Calculated properties

crystal & symmetry & system & experiment & theory & result \\
\hline
Sn3Si3C4Ge2 & P3m1 & [1-100] axis strained uniaxially by -1.5% & - & rev-vdW-DF2 & lattice constant a 3.321 Å; lattice constant c 20.68 Å; density 5.276 g/cm³; mean distance to the nearest neighbour 2.112 Å; shortest distance from C to its first shell of neighbours 1.881 Å; longest distance from C to its first shell of neighbours 2.176 Å \\
Cs2ZrF6 (cesium hexafluorozirconate) & P-3m1 & - & - & GLLB-SC & mean electron mass 3.09 electron masses \\
tetragonal strontium zirconate & I4/mcm & [001] axis strained uniaxially by -1.6% & unstrained SrZrO3 (Pnma): volume = 13.79 Å³/atom (diffraction) & MACE-MPA-0 (machine-learned potential) & volume 14.3 Å³ per atom \\
CsCl-type CoSi & Pm-3m & - & - & PBEsol & density of states within about 0.2 eV of the Fermi level 0.895 states/eV per atom; mean Fermi velocity 2.546 10⁵ m/s; spin polarisation near the Fermi level -52.33 %; largest spin moment on one atom 0.476 μB; energy relative to the P213 structure 204.5 meV/atom \\